First-principles data

SCAN predicts that RhCo11 in Pmm2, orthorhombic (at 20 GPa) has a magnetic moment of 1.6 Bohr magnetons per atom.
HSE06 hybrid DFT predicts that a sheet of ScSbS3 (remark: doubtful) has an ionisation energy of 6.9 eV.
Measurements on SnO2 (P42/mnm) find a C44 of 103.7 GPa (single crystal), a Poisson's ratio of 0.29 (298 K), a longitudinal speed of sound of 6.91 km/s (polycrystal, ultrasonic), a transverse speed of sound of 3.84 km/s (rutile) and a Debye temperature of 570 K. r2SCAN meta-GGA gives cassiterite (SnO2) an elastic constant C44 of 99.98 GPa, a ν (Hill average) of 0.295, a longitudinal wave speed cL in a polycrystal of 7.032 km/s, a speed of sound (shear waves, polycrystal) of 3.794 km/s and a ΘD (elastic) of 548.5 K.
GW (G0W0@PBE) predicts that SeS2 in C2, monoclinic (-2% isotropic strain within the (010) plane) has a calculated minimum direct band gap of 2.555 eV.
DFT (PBE) gives TiNb2MoCo8 in P-4m2 (+1% biaxial strain in the (100) plane) a calculated bandgap energy of 0.0 eV.
DFT (PBE) predicts that VMoSe4 in P21/m (on the lattice of WMoSe4) has a magnetic moment of 0.1 Bohr magnetons per atom.
DFT (PBEsol) predicts that wurtzite AlSb in P63mc (+4.5% shear strain between [1-100] and [0001]) has a frequency of the lowest Γ-point optical mode (negative values denote imaginary frequencies) of 43.69 cm-1.
PBE+D3(BJ) predicts that zinc blende AlP in F-43m, cubic has an average volume per atom of 20 Å3/atom.
When unstrained Li3PO4 (Pmn21) is measured, the highest zone-centre phonon is 1093 cm⁻¹ (powder, infrared absorption). DFT (PBE) predicts that beta-Li3PO4 (-0.75% isotropic strain within the (100) plane) (remark: without LO-TO splitting) has a highest phonon wavenumber at q = 0 (without LO–TO splitting) of 1012 cm-1.
DFT (PBE) gives CoBi2GeO6 in R3, rhombohedral (-1.5% isotropic strain within the (0001) plane) a density of states within about 0.2 eV of the Fermi energy of 0.614 states/eV per atom, a degree of spin polarisation around EF of -99.97 % and a highest spin magnetic moment among all atomic sites of 2.482 μ_B.
HSE06 hybrid DFT gives Sb2Sr2CaFe2O8 in I4/mmm a magnetic moment of 0.5 Bohr magnetons per atom.
PET-OMAD-S (machine-learned potential) predicts that CaF2-type NiSi2 (under uniaxial strain of +1% in the [111] direction) has a frequency of the lowest Γ-point optical mode (negative values denote imaginary frequencies) of 304.1 cm-1.
DFT (PBEsol) gives SrAl2ZrO6 in P4/mmm, tetragonal a calculated bandgap energy of 1.7 eV.
rev-vdW-DF2 predicts that WMoS2Te2 in P-6m2, hexagonal has a length of lattice vector a of 3.335 Å, a cell parameter along the c axis of 13.31 Å, a crystal density of 7.760 g/cm^3 and an average nearest-neighbor distance of 2.579 Å.
DFT (PBE) gives VMoC2 in R-3m, rhombohedral (at 9 GPa) an average volume per atom of 9 Å3/atom.
DFT (PBE) predicts that perovskite-type Mn4C (with the lattice vectors of Mn4N) (remark: doubtful) has a bulk modulus B0 of 228 GPa.
DFT (PBE) predicts that InAlO3 in R3c has an average volume per atom of 11 Å3/atom.
DFT (PBE) predicts that Ti2Nb3CrN6 in P3m1 (remark: doubtful: it includes the strain energy of another functional's geometry) has an E_f of -1.3 eV atom⁻¹.
WC gives MgAl3 in Cmmm a density of states within about 0.2 eV of the Fermi energy of 0.373 states/eV per atom, a Hill-averaged shear modulus GH of 35.05 GPa, a Hill-averaged Young's modulus of 89.57 GPa, a ν (Hill average) of 0.278, a longitudinal wave speed cL in a polycrystal of 6.793 km/s and a speed of sound (shear waves, polycrystal) of 3.767 km/s.
r2SCAN meta-GGA predicts that GaAl2PAs2 in Cm, monoclinic (-2.25% isotropic strain within the (001) plane) has a CBM effective mass of 0.34 m₀.
DFT (PBE) gives Sr2ScRuO6 in R-3, rhombohedral an average volume per atom of 13 Å3/atom.
MS2 predicts that PbGe2ZrTe5 in P3m1, trigonal has a density of states within about 0.2 eV of the Fermi energy of 0.213 states/eV per atom.
Experiment gives unstrained GeS (orthorhombic layered, Pnma) a hole mass of 2.44 m_e (along c, 77 K, ARPES). DFT-LDA predicts that orthorhombic GeS in Pnma, orthorhombic (+3.6% isotropic strain within the (100) plane) has a direction-averaged hole mass mh (harmonic mean) of 0.439 m₀, an energy difference ΔE with respect to the unstrained lattice of 15.72 meV atom⁻¹ and a ⟨σ∥⟩ (tension positive) of 3.530 GPa.
DFT (PBE) predicts that BiSbO2Te2 in Cmmm, orthorhombic (at 6 GPa) has a length of lattice vector a of 7.242 Å, a b-axis lattice constant of 11.56 Å, a cell parameter along the c axis of 3.251 Å, a crystal density of 7.539 g/cm^3, an average nearest-neighbor distance of 2.417 Å and a shortest O–neighbor distance in the first coordination shell of 2.120 Å.